Computed values

Task: estimate the PBEsol result for Na5CuSb2 (R-3m, No. 166).
Answer: mean atomic volume 26.1 Å^3/atom

Measurements on unstrained YNiSb (F-43m) find a volume of 20.96 Å³/atom (diffraction).
Task: estimate the LDA result for half-Heusler YNiSb (-1.2% biaxial strain in the (001) plane).
Answer: mean atomic volume 19.6 Å^3/atom